Crystal  Symmetry  expt.  Functional  Result
MAX-phase AlCr2C  -  shear modulus 121 GPa (ceramic), Young's modulus 288 GPa (211 MAX phase), Poisson's ratio 0.2  LAK  polycrystalline shear modulus G 117 GPa; E_iso 272 GPa; Poisson's ratio of a randomly oriented polycrystal 0.161; second-order elastic constant C11 285 GPa; second-order elastic constant C12 45.6 GPa; second-order elastic constant C13 61.4 GPa
rock-salt MgS  -  -  MS2  polycrystalline shear modulus G 58.3 GPa; E_iso 141 GPa; Poisson's ratio of a randomly oriented polycrystal 0.213; second-order elastic constant C11 156 GPa; second-order elastic constant C12 45.1 GPa; second-order elastic constant C13 45.1 GPa
cubic BaB6  Pm-3m, no. 221  Young's modulus 385 GPa (CaB6 type)  LAK  polycrystalline shear modulus G 138 GPa; E_iso 316 GPa; Poisson's ratio of a randomly oriented polycrystal 0.145; second-order elastic constant C11 392 GPa; second-order elastic constant C12 26.2 GPa; second-order elastic constant C13 26.2 GPa
NaNO2  Imm2  -  SCAN  polycrystalline shear modulus G 13.8 GPa; E_iso 36.3 GPa; Poisson's ratio of a randomly oriented polycrystal 0.312; second-order elastic constant C11 36.3 GPa; second-order elastic constant C12 26.2 GPa; second-order elastic constant C13 12.4 GPa
triclinic FeGeO6H6  P1, no. 1  -  PBE0  polycrystalline shear modulus G 51.0 GPa; E_iso 126 GPa; Poisson's ratio of a randomly oriented polycrystal 0.236
cubic perovskite CaRbF3  -  shear modulus 27.28 GPa (perovskite, 298 K, Hill average of measured single-crystal constants, ultrasonic pulse), Poisson's ratio 0.27 (cubic perovskite, 298 K, Hill average of measured single-crystal elastic constants, ultrasonic pulse)  vdW-DF-cx  polycrystalline shear modulus G 28.4 GPa; E_iso 71.5 GPa; Poisson's ratio of a randomly oriented polycrystal 0.259; second-order elastic constant C11 110 GPa; second-order elastic constant C12 19.2 GPa; second-order elastic constant C13 19.2 GPa
wurtzite ZnO  P63mc, no. 186  shear modulus 44.2 GPa, Young's modulus 127 GPa (ceramic, 298 K, extrapolated to zero porosity), Poisson's ratio 0.356 (wurtzite, single crystal, average computed from measured stiffnesses), C11 209.7 GPa (single crystal), C12 121.1 GPa (zincite, single crystal, 298 K), C13 105.1 GPa (zincite, single crystal, 298 K)  revPBE  polycrystalline shear modulus G 41.6 GPa; E_iso 112 GPa; Poisson's ratio of a randomly oriented polycrystal 0.344; second-order elastic constant C11 180 GPa; second-order elastic constant C12 97.3 GPa; second-order elastic constant C13 83.7 GPa
eitelite Na2MgC2O6  -  -  HSE06  polycrystalline shear modulus G 38.3 GPa; E_iso 96.8 GPa; Poisson's ratio of a randomly oriented polycrystal 0.265; second-order elastic constant C11 177 GPa; second-order elastic constant C12 46.3 GPa; second-order elastic constant C13 26.4 GPa
B2 AlCo  Pm-3m, no. 221  Young's modulus 294 GPa (B2)  HSE06+D3  polycrystalline shear modulus G 149 GPa; E_iso 329 GPa; Poisson's ratio of a randomly oriented polycrystal 0.103; second-order elastic constant C11 302 GPa; second-order elastic constant C12 56.6 GPa; second-order elastic constant C13 56.6 GPa
orthorhombic ZnSb  Pbca  shear modulus 32.16 GPa (single crystal, 300 K, Hill average of ultrasonic elastic constants), Young's modulus 80.6 GPa (single crystal, 300 K, Hill average of ultrasonic elastic constants), Poisson's ratio 0.253 (single crystal, 300 K, Hill average of ultrasonic elastic constants)  vdW-DF3-opt2  polycrystalline shear modulus G 29.4 GPa; E_iso 74.0 GPa; Poisson's ratio of a randomly oriented polycrystal 0.257; second-order elastic constant C11 84.9 GPa; second-order elastic constant C12 31.1 GPa; second-order elastic constant C13 32.4 GPa
alpha-MoSi2  -  shear modulus 166.5 GPa (tetragonal, sample density 6.041 g/cm3, about 97% dense), Young's modulus 407 GPa (ceramic, 5% porosity), Poisson's ratio 0.165 (tetragonal, 298 K, about 95% dense, 5.966 g/cc), C11 417 GPa, C12 104.2 GPa, C13 83.8 GPa  r2SCAN  polycrystalline shear modulus G 196 GPa; E_iso 454 GPa; Poisson's ratio of a randomly oriented polycrystal 0.156; second-order elastic constant C11 420 GPa; second-order elastic constant C12 115 GPa; second-order elastic constant C13 93.6 GPa
galenobismutite (Bi2PbS4)  -  -  rev-vdW-DF2  polycrystalline shear modulus G 26.3 GPa; E_iso 67.4 GPa; Poisson's ratio of a randomly oriented polycrystal 0.282; second-order elastic constant C11 75.3 GPa; second-order elastic constant C12 34.8 GPa; second-order elastic constant C13 29.6 GPa
rutile-type MnF2  -  shear modulus 30.8 GPa (rutile, 298 K, Hill average from single-crystal elastic constants, ultrasonic pulse), Poisson's ratio 0.346 (rutile, 298 K, Hill average from single-crystal elastic constants, ultrasonic pulse), C11 105 GPa (single crystal, 200 K, ultrasonic velocity), C12 79.7 GPa (295 K, average of earlier room-temperature measurements), C13 70.7 GPa (rutile, single crystal, 300 K, ultrasonic velocity)  AM05  polycrystalline shear modulus G 28.1 GPa; E_iso 76.1 GPa; Poisson's ratio of a randomly oriented polycrystal 0.355; second-order elastic constant C11 101 GPa; second-order elastic constant C12 77.8 GPa; second-order elastic constant C13 71.7 GPa
trigonal AlCaLiF6  P-31c, no. 163  Young's modulus 96 GPa (trigonal, 300 K)  SCAN  polycrystalline shear modulus G 40.5 GPa; E_iso 104 GPa; Poisson's ratio of a randomly oriented polycrystal 0.286; second-order elastic constant C11 136 GPa; second-order elastic constant C13 60.1 GPa; second-order elastic constant C33 113 GPa
andradite (Fe2Ca3Si3O12)  -  shear modulus 90 GPa (andradite, garnet, single crystal, 298 K, 96 mol% andradite), C11 289 GPa (andradite, garnet, single crystal, 298 K, 96 mol% andradite), C12 92 GPa (andradite, garnet, single crystal, 298 K, 96 mol% andradite)  r2SCAN+rVV10  polycrystalline shear modulus G 88.6 GPa; E_iso 224 GPa; Poisson's ratio of a randomly oriented polycrystal 0.265; second-order elastic constant C11 290 GPa; second-order elastic constant C12 93.5 GPa; second-order elastic constant C13 93.5 GPa
hexagonal TiB2  -  shear modulus 238 GPa (typical polycrystalline ceramic, density 4.48 g/cm3), Young's modulus 570 GPa (ceramic, 298 K), Poisson's ratio 0.11 (AlB2 type), C11 671 GPa (hexagonal), C12 48 GPa (single crystal, dynamic resonance), C13 93 GPa (single crystal, dynamic resonance)  HSE06  polycrystalline shear modulus G 280 GPa; E_iso 626 GPa; Poisson's ratio of a randomly oriented polycrystal 0.119; second-order elastic constant C11 707 GPa; second-order elastic constant C12 71.4 GPa; second-order elastic constant C13 109 GPa
zinc-blende GaSb  F-43m, no. 216  shear modulus 34 GPa (polycrystal, 298 K), Young's modulus 85 GPa (polycrystal, 298 K), Poisson's ratio 0.31 (zincblende), C11 88.34 GPa (single crystal, 300 K), C12 40.23 GPa (single crystal, 300 K)  RPBE  polycrystalline shear modulus G 28.1 GPa; E_iso 68.3 GPa; Poisson's ratio of a randomly oriented polycrystal 0.216; second-order elastic constant C11 67.0 GPa; second-order elastic constant C12 26.7 GPa; second-order elastic constant C13 26.7 GPa
rhombohedral B4C  R-3m, no. 166  shear modulus 190 GPa (300 K), Young's modulus 445 GPa, Poisson's ratio 0.18 (ceramic, hot-pressed, 99.5% dense)  r2SCAN  polycrystalline shear modulus G 189 GPa; E_iso 446 GPa; Poisson's ratio of a randomly oriented polycrystal 0.182; second-order elastic constant C11 523 GPa; second-order elastic constant C12 112 GPa; second-order elastic constant C13 71.9 GPa
trippkeite CuAs2O4  -  -  BEEF-vdW  polycrystalline shear modulus G 11.5 GPa; E_iso 28.1 GPa; Poisson's ratio of a randomly oriented polycrystal 0.216; second-order elastic constant C11 15.1 GPa; second-order elastic constant C12 7.3 GPa; second-order elastic constant C13 7.4 GPa
α-Ta  -  shear modulus 69.2 GPa (bcc), Young's modulus 186 GPa (body-centered cubic, 298 K), Poisson's ratio 0.35 (body-centered cubic), C11 262 GPa (single crystal, 298 K), C12 157 GPa (bcc)  BEEF-vdW  polycrystalline shear modulus G 64.4 GPa; E_iso 174 GPa; Poisson's ratio of a randomly oriented polycrystal 0.353; second-order elastic constant C11 259 GPa; second-order elastic constant C12 166 GPa; second-order elastic constant C13 166 GPa
cubic CdF2  -  shear modulus 33 GPa, Poisson's ratio 0.358 (fluorite, 295 K, Hill average of single-crystal constants, ultrasonic pulse), C11 182.7 GPa, C12 67 GPa (cubic)  revTPSS  polycrystalline shear modulus G 32.0 GPa; E_iso 86.9 GPa; Poisson's ratio of a randomly oriented polycrystal 0.358; second-order elastic constant C11 175 GPa; second-order elastic constant C12 65.8 GPa; second-order elastic constant C13 65.8 GPa
CdSiP2  I-42d  -  HSE06  polycrystalline shear modulus G 43.4 GPa; E_iso 111 GPa; Poisson's ratio of a randomly oriented polycrystal 0.278; second-order elastic constant C11 129 GPa; second-order elastic constant C12 58.8 GPa; second-order elastic constant C13 66.3 GPa
rock-salt TbN  -  -  r2SCAN+rVV10  polycrystalline shear modulus G 132 GPa; E_iso 317 GPa; Poisson's ratio of a randomly oriented polycrystal 0.199; second-order elastic constant C11 366 GPa; second-order elastic constant C12 80.2 GPa; second-order elastic constant C13 80.2 GPa
rutile ZnF2  -  shear modulus 39.4 GPa, Poisson's ratio 0.341 (rutile, 298 K, Hill average of single-crystal constants, ultrasonic pulse), C11 125.5 GPa, C12 91.8 GPa, C13 83 GPa  r2SCAN+D3  polycrystalline shear modulus G 35.7 GPa; E_iso 97.5 GPa; Poisson's ratio of a randomly oriented polycrystal 0.364; second-order elastic constant C11 132 GPa; second-order elastic constant C12 110 GPa; second-order elastic constant C13 99.5 GPa